First-principles data

SrCa2GeI2 in C2 by r2SCAN+rVV10 → bulk modulus 26 GPa
ZnFe3Ti2 in P-3m1 by r2SCAN → net moment 0.7 μB per atom
SnIrMg in F-43m by r2SCAN → density 9.18 g/cm³, energy above competing phases 11 meV/atom, cohesive energy 4.43 eV/atom, states at Fermi level 0.49 per eV per atom
indium(II) telluride in P-6m2 by HSE06 → calculated least direct gap 1.02 eV, calculated band gap with spin-orbit coupling 0.91 eV [experimental value: InTe (I4/mcm): band gap = 0.22 eV (polycrystal, optical absorption); InTe (tetragonal TlSe-type, I4/mcm): band gap = 0.4 eV (77 K, scanning tunnelling spectroscopy)]
Ir2La4Te in R-3m, neutral vacant lanthanum site (VLa), La-rich by r2SCAN+rVV10 → defect formation energy 3.1 eV
AlIn2Sb3 in I-4m2 by G0W0 with spin-orbit coupling → calculated band gap 0.8 eV
MgCaS2 in Pmmn by r2SCAN → electronic permittivity 4.79, lowest optical vibration at Γ 97 cm⁻¹, highest vibration at Γ, with the longitudinal shift 388 cm⁻¹
Bi8In3IrTa3SbO28 in P1 by HSE06 → calculated least direct gap 2.28 eV, calculated band gap with spin-orbit coupling 1.81 eV, density 8.89 g/cm³, energy above competing phases 12 meV/atom
Li6TeS2 in Immm by G₀W₀@r2SCAN → calculated band gap by G0W0 4.32 eV
CuPN2 in I-42d by HSE06 → calculated least direct gap 3.64 eV
Ni5Co2 in C2/c, (2 0 1) slab by r2SCAN (remark: on (201), nearest to Ni) → energy of H2O's fragments side by side in r2SCAN -1.06 eV
CdCa2SrO4 in R-3m by r2SCAN → shear modulus 62 GPa, Young's modulus 157 GPa